Within DFT-PBEsol, rhombohedral manganese sulfide (MnS) (R-3m, No. 166) is found to have a lattice parameter a of 3.579 Å, a c-axis lattice parameter of 8.652 Å, a crystal density of 4.515 g/cc, an avg. NN distance rNN of 2.520 Å, a min. Mn–1NN distance of 2.520 Å and a longest center-to-vertex distance in the Mn coordination polyhedron of 2.520 Å. Experimentally, MnS (Fm-3m) has a density of 4 g/cm³ (green form). tetragonal yttrium orthoaluminate (YAlO3) (I4/mcm, No. 140) was studied in DFT-PBE, where its formation energy equals -3.3 eV per atom. As measured, YAlO3 (perovskite, Pnma) has a formation enthalpy of -1813.4 kJ/mol, or -3.7589 eV/atom (298 K). Within DFT-r2SCAN, hexagonal AgLa3GeS7 (P63, No. 173) (-1% equibiaxial strain in (0001)) is found to have an electron effective mass m* of 0.96 m0. monoclinic ordered Ge1.5Si1.5N4 (Pm, No. 6) (+1.6% equibiaxial strain in (010)) was studied in DFT-r2SCAN (remark: doubtful), where its directionally averaged hole effective mass (harmonic mean) equals 5.046 m0. Within DFT-PBEsol, AlBN2 (P3m1) (-3.6% biaxial strain in the (0001) plane, other dimensions held) is found to have an avg. NN distance rNN of 1.612 Å, a min. Al–1NN distance of 1.764 Å and a longest center-to-vertex distance in the Al coordination polyhedron of 1.867 Å. Within DFT-r2SCAN, delafossite CuInO2 (R-3m) (+1.5% biaxial strain in the (0001) plane) is found to have a V/N of 14 Å³ per atom. Measurements on unstrained CuInO2 (R-3m) find a volume of 13.60 Å³/atom (diffraction). Within DFT (LDA), monoclinic SbFeO2F2 (C2/c, No. 15) (+1% equibiaxial strain in (100)) (remark: doubtful) is found to have an electron effective mass m* of 5.89 m0. Within DFT (LDA), tetragonal lead titanate (P4mm, No. 99) ((001) plane strained biaxially by +3%, remaining dimensions unchanged) is found to have a ΔE vs. the undeformed cell of 24.16 meV per atom and a ⟨σ∥⟩ (tension positive) of 9.834 GPa.